Computed values

When a (100)-oriented TaVO4 surface (I-4m2) (5.8 Å thick) is calculated with DFT-PBEsol, the E_vac − E_F is 3.86 eV.
We ran DFT-PBEsol on the (110) surface of RuNiAl2 (P4/mmm) (4.2 Å film) and found that its E_vac − E_F is 4.86 eV.
When a (0001)-oriented hcp cobalt surface (P63/mmc) (14.1 Å thick) is calculated with PW91, the E_vac − E_F is 4.99 eV. When it is measured, the work function is 5.1 eV (hcp, (0001) face, 300 K, photoemission).
We ran DFT-PBEsol on a (100)-oriented T′-phase lanthanum cuprate surface (6.0 Å thick) and found that its E_vac − E_F is 4.17 eV.
We ran r²SCAN+rVV10 on a sheet of MoTaSe4 (Cm) (2 layers thick) and found that its E_vac − E_F is 5.67 eV.
We ran DFT-PBEsol on a (010)-oriented ZnNa6Ge2 surface (C2/m) (7.8 Å thick) and found that its E_vac − E_F is 3.09 eV.
When a (100)-oriented Al4CuIr surface (I422) (6.1 Å thick) is calculated with vdW-DF-cx, the E_vac − E_F is 4.21 eV.
When the (111) surface of L12 Pt3Mn (Pm-3m) (4.5 Å film) is calculated with RPBE, the E_vac − E_F is 4.99 eV.